DFT results

At the AM05 level, Mn3NiN (manganese nickel nitride) [#115] ((001) biaxial strain, ε = +2.4%) shows a magnetic moment per atom of 0.0 Bohr magnetons per atom.
According to PBE+U, Na2MgVF8 [I-4] has a magnetic moment per atom of 0.1 Bohr magnetons per atom.
According to GGA-PBE, Sr3Ni2O5 [#71] ((100)-plane biaxial strain: +2.4%, cell clamped out of plane) has a magnetic moment per atom of 0.1 Bohr magnetons per atom.
At the optB88-vdW level, CoI2 (cobaltous iodide) [#12] (remark: doubtful: the cell's symmetry or starting geometry may have kept it from a lower structure) shows a magnetic moment per atom of 0.0 Bohr magnetons per atom.
At the PBE+U level, Co5AgF12 [Cmmm] shows a magnetic moment per atom of 0.2 Bohr magnetons per atom.
At the GGA-PBE level, Al3FeCo2Ni2 [#107] (+0.8% strain applied along the [100] axis) shows a magnetic moment per atom of 0.6 Bohr magnetons per atom.
At the PBE+D3(BJ) level, VSnTe4 [P3m1] (spins alternating (10-10) planes) shows a magnetic moment per atom of 0.0 Bohr magnetons per atom.
At the DFT-LDA level, VAg3 [#221] (-0.5% strain applied along the [111] axis) shows a magnetic moment per atom of 0.8 Bohr magnetons per atom.
According to r2SCAN meta-GGA, MnS (manganous sulfide) [#194] (pressurized to 2.5 GPa) has a magnetic moment per atom of 0.0 Bohr magnetons per atom.
At the DFT-LDA level, Nb3Co3Ge2Si [#189] ((10-10) biaxial strain, ε = -2%) shows a magnetic moment per atom of 0.0 Bohr magnetons per atom.
At the PW91 level, CoCu [#166] shows a magnetic moment per atom of 0.8 Bohr magnetons per atom.
According to DFT-LDA, FeCoPtNi [#47] ((010) biaxial strain, ε = +2.4%) has a magnetic moment per atom of 1.4 Bohr magnetons per atom. As measured, unstrained Fe0.25Co0.25Ni0.25Pt0.25 (alloy, Fm-3m) has a saturation moment per atom of 1.464 μB (magnetization isotherm at 50 K).
At the DFT-LDA level, CuCoPtNi [#47] ((100) biaxial strain, ε = -0.75%) shows a magnetic moment per atom of 0.6 Bohr magnetons per atom.
According to GGA-PBE, Sr2CrReO6 (strontium chromium rhenium oxide) [#225] ((111) biaxial strain, ε = -3%) (remark: doubtful) has a magnetic moment per atom of 0.1 Bohr magnetons per atom. When Sr2CrReO6 (Fm-3m) is measured, the saturation moment per atom is 0.129 μB (film, magnetometry).
According to DFT-LDA, IrCo [#194] ((0001) biaxial strain, ε = +2.4%) (remark: not the ground state) has a magnetic moment per atom of 0.8 Bohr magnetons per atom.
According to GGA-PBE, Fe3Pt2Ni3 [Pmmm] (+0.5% biaxial strain in the (010) plane) has a magnetic moment per atom of 1.4 Bohr magnetons per atom.
At the GGA-PBEsol level, VNb2TaO8 [#10] shows a magnetic moment per atom of 0.2 Bohr magnetons per atom.
At the GGA-PBE level, MnPtO3 [#161] shows a magnetic moment per atom of 0.0 Bohr magnetons per atom.
According to RPBE, rutile-type vanadium difluoride has a magnetic moment per atom of 1.0 Bohr magnetons per atom.
At the r2SCAN meta-GGA level, LiMnRhO4 [#74] shows a magnetic moment per atom of 0.4 Bohr magnetons per atom.
At the mBJ level, Hf2TiVO8 [#8] (-2.25% strain applied along the [001] axis) shows a magnetic moment per atom of 0.1 Bohr magnetons per atom.
According to GGA-PBE, BaMnSb2 [#139] ([110]–[001] shear strain: +5.4%) (remark: not the ground state) has a magnetic moment per atom of 1.0 Bohr magnetons per atom.
According to mBJ, Co3O4 [Fd-3m] has a magnetic moment per atom of 1.1 Bohr magnetons per atom.
At the WC level, VNbC2 [#187] (pressurized to 10 GPa) shows a magnetic moment per atom of 0.1 Bohr magnetons per atom.
According to GGA-PBE, FeSi (iron monosilicide) [#198] (at the lattice parameters of RuSi) has a magnetic moment per atom of 0.5 Bohr magnetons per atom. Measurements on unstrained FeSi (phase not stated) find a saturation moment per atom of 0.1 μB (5 K, disordered alloy, per Fe atom, magnetisation measurements).
According to WC, Na2MnCl4 [#55] (+3% strain applied along the [001] axis) has a magnetic moment per atom of 0.7 Bohr magnetons per atom.
According to PBE+U, Rb4MgCo3F12 [#229] has a magnetic moment per atom of 0.1 Bohr magnetons per atom.
According to DFT-LDA, VFe3N [#123] has a magnetic moment per atom of 0.5 Bohr magnetons per atom.
According to GGA-PBEsol, FePtNi2 [Cmmm] has a magnetic moment per atom of 1.1 Bohr magnetons per atom.
According to GGA-PBE, ZnCuO2 [#123] (at the lattice parameters of ZnCdO2) has a magnetic moment per atom of 0.0 Bohr magnetons per atom.
At the AM05 level, TiPtAl2 [Fm-3m] (-1% uniaxial strain along [110]) shows a magnetic moment per atom of 0.5 Bohr magnetons per atom.
At the GGA-PBE level, Ti6Ni16Si7 G-phase shows a magnetic moment per atom of 0.0 Bohr magnetons per atom.